Pt4Ru2Sc3Zr3 in I4/mmm was studied in HSE06, where its volume equals 18 Å³ per atom.
CoGaPtTi in I-4m2 (at a pressure of 8 GPa) was studied in LDA, where its volume equals 13 Å³ per atom.
Within vdW-DF-cx, N3TaTiV in P3 (remark: doubtful: it includes the strain energy of another functional's geometry) is found to have a formation energy of -1.4 eV per atom.
KTaO3 in Pm-3m (started as P4mm) was studied in RPA@r2SCAN, where its formation energy equals -2.9 eV per atom. Measurements on it find a formation enthalpy of -1408 kJ/mol (perovskite, powder, calorimetry).
Within HSE12, GaAl3N3Sb in Cm is found to have a volume of 15 Å³ per atom.
Within PBEsol, Al2Hf6Pt in P-62m (at a pressure of 2 GPa) is found to have a lowest optical phonon at the zone centre (negative if imaginary) of 83.09 cm⁻¹.
Within SevenNet-0 (machine-learned potential), Ge3CO8 in C2 is found to have a formation energy of -1.4 eV per atom.
Within mBJ, Al2AsO8P in Cmmm (+1.2% shear deformation between [001] and [100]) is found to have a calculated band gap of 3.9 eV.
Within WC, Sr2ZrAlO6 in Fm-3m (on the lattice of Sr2TiAlO6) is found to have a density of states within about 0.2 eV of the Fermi level of 0.440 states/eV per atom.
Within HSE06, NiRhTi2 in P4/mmm is found to have a calculated band gap of 0.0 eV.
Within PBEsol, ordered Sc0.5In0.5N in Pmma is found to have a bulk modulus of 157 GPa.
Within optPBE-vdW, Cl6MgV2 in C2/m (remark: not the ground state) is found to have an electron effective mass of 1.98 electron masses.
Within PBEsol, CsNaS2Zn in C2/c is found to have a hole mass (harmonic mean over directions) of 0.786 m_e.
GeSi4C5 in R3m was studied in PBEsol, where its lowest optical phonon at the zone centre (negative if imaginary) equals 131.2 cm⁻¹, its mean electronic relative permittivity equals 7.226, its mean lattice thermal conductivity at 300 K equals 206.1 W/(m K), its lattice thermal conductivity across the c axis at 300 K equals 255.2 W/(m K), its mean lattice thermal conductivity at 300 K with a single isotope of each element equals 266.2 W/(m K) and its long-wavelength refractive index (mean over directions) equals 2.688.
Within LDA, Ge4HfTa in C2/m is found to have a volume of 16 Å³ per atom.
C2LaMo2 in I4/mmm was studied in HSE06, where its density of states within about 0.4 eV of the Fermi level equals 0.393 states/eV per atom and its highest zone-centre vibration of the computed cell equals 562.7 cm⁻¹.